Computed values

Sn<sub>8</sub>AuAg (space group C222, No. 21), +1% isotropic strain within the (100) plane | HSE06 | calculated band gap: 0.0 eV
Ag2Hg4B2Se3S5 (space group P1) | B3PW91 | calculated band gap: 1.6 eV
TlSe-type KInS2 (space group I4/mcm) | LDA | calculated band gap: 2.0 eV
Sc<sub>2</sub>MnS<sub>2</sub>Se<sub>2</sub> (space group P1, No. 1) | evGW0@r2SCAN | calculated band gap: 3.6 eV
CuPt-ordered InAlP2 (space group R3m), at 3 GPa | RS-DDH | calculated band gap: 1.9 eV; vs experiment: Al0.5In0.5P (alloy, F-43m): smallest direct gap 2.61 eV (film, 6e+17 carriers per cm³, p-type cladding layer in laser structure, photoreflectance)
ordered Sn<sub>0.875</sub>Ge<sub>0.125</sub>AsSe (space group P2, No. 3), under 4 GPa | DD-r2SCANH | calculated band gap: 1.5 eV
ZrSnSi<sub>2</sub>O<sub>7</sub> (space group C2, No. 5) | HSE06 | calculated band gap: 4.2 eV
CoSi (space group R-3m, No. 166) | PBEsol | calculated band gap: 0.0 eV
Zr<sub>2</sub>ScMgN (space group P4/mmm, No. 123), at the lattice parameters of MgScTi<sub>2</sub>N | HSE06 | calculated band gap: 0.0 eV
baddeleyite-type NbNO | HSE06 | calculated band gap: 2.7 eV; vs experiment: NbNO (P21/c): band gap 2.1 eV (film)
AgK<sub>3</sub>Rb<sub>2</sub>O<sub>2</sub>Te (space group Pmm2, No. 25), +3% isotropic strain within the (100) plane | HSE06 | calculated band gap: 2.5 eV
CrB-type TaB, +1.6% isotropic strain within the (001) plane | rSCAN | calculated band gap: 0.0 eV; vs experiment: unstrained TaB (Cmcm): band gap 0 eV (a metal, no gap)
W<sub>2</sub>Zr<sub>3</sub> (space group I4/mmm, No. 139), at the lattice parameters of Ta<sub>3</sub>W<sub>2</sub> | HSE06 | calculated band gap: 0.0 eV
Mg3BN3 (space group P63/mmc), -1% biaxial strain in the (0001) plane | LDA | calculated band gap: 1.5 eV
AgScBaS<sub>2</sub>Se (space group Cmcm, No. 63) | optB88-vdW | calculated band gap: 1.1 eV
ZrScSi<sub>2</sub>As<sub>2</sub> (space group P4mm, No. 99) | HSE12s | calculated band gap: 0.0 eV